DFT results

Crystal, Space group, System, expt., Theory, Result
Sc7Hf12TiMo4N24, P1, -, -, DFT (r2SCAN), formation energy -1.81 eV per atom
TiNb12Se25, R3m, -, -, r2SCAN+rVV10, calculated band gap 0.00 eV
TiO2, C2/m, -, TiO2 (P42/mnm): volume = 10.40 Å³/atom (diffraction), DFT (r2SCAN), volume 12.7 Å³ per atom
V2MnB2 (1 1 0), P4/mbm, spin polarisation off, -, DFT (r2SCAN), surface energy 3.95 J/m²